Computed values

According to MS2, orthorhombic BeSiN2 in Pna21 has a bulk modulus of 237 GPa. At the BLYP level, L12 Mn3Ir shows a formation energy of -0.20 eV per atom. According to DFT-LDA, MoOCl2 in C2/m has a volume of 17.9 Å³ per atom. At the BLYP level, RhSi in P21/c shows a lattice constant a of 4.716 Å, a lattice constant b of 4.594 Å, a lattice constant c of 5.830 Å and a cell angle β of 113.76 degrees. Experiment gives it a = 4.589, b = 4.573, c = 5.524 Å (powder, on the paper's own axes). At the HSEsol level, GdSi in Pnma shows a magnetic moment of 3.75 μB per atom. In the lab, it shows a saturation moment per atom of 3.65 μB (single crystal, in a saturating field, 4.2 K, pulsed-field magnetization up to 40 T). According to rVV10, Ag2CrO4 in Pnma has a lattice constant a of 10.085 Å, a lattice constant b of 6.988 Å and a lattice constant c of 5.603 Å. When it is measured, a = 10.063, b = 7.029, c = 5.54 Å (diffraction, on the paper's own axes). At the r²SCAN+rVV10 level, jamesonite Pb4FeSb6S14 shows a bulk modulus of 37 GPa. According to r²SCAN+D4, TmPt2 in Fd-3m has a volume of 18.1 Å³ per atom. Experimentally, it has a volume of 17.97 Å³/atom (diffraction). At the HLE17 level, Mg2GeSe4 in Pnma (with r2SCAN cell and atomic positions) shows a theoretical least direct gap of 2.11 eV. As measured, it has a band gap of 2.02 eV (orthorhombic, single crystal). According to r2SCAN meta-GGA, layered perovskite Nd2Ti2O7 (structure relaxed with r2SCAN+D4) (remark: of the electrons alone, at long wavelengths) has a refractive index of 2.26 and a birefringence of 0.101. At the PBE+D3 level, chalcostibite CuSbS2 in Pnma shows a lattice constant a of 6.022 Å, a lattice constant b of 3.767 Å and a lattice constant c of 14.192 Å. When CuSbS2 (Pnma) is measured, a = 6.016, b = 3.797, c = 14.499 Å (powder XRD, on the paper's own axes). At the r²SCAN0 level, CuCd(SeO3)2 in P21/c (with r2SCAN cell and atomic positions) shows a theoretical least direct gap of 5.43 eV. According to DFT (PBEsol), perovskite NaMnF3 has an elastic constant C33 of 92.2 GPa, an elastic constant C44 of 20.9 GPa and an elastic constant C66 of 25.8 GPa. At the RPBE level, spinel CuRh2S4 in Fd-3m shows a volume of 17.6 Å³ per atom. Measurements on it find a volume of 16.76 Å³/atom (diffraction). At the PBE0 level, jalpaite Ag3CuS2 (with r2SCAN cell and atomic positions) shows a theoretical least direct gap of 1.60 eV. In experiments on it, the band gap is 1.05 eV (tetragonal, 298 K, direct, approximate value). According to DFT (PBE), CeSi in Pnma has a volume of 23.4 Å³ per atom. When it is measured, the volume is 24.42 Å³/atom (diffraction).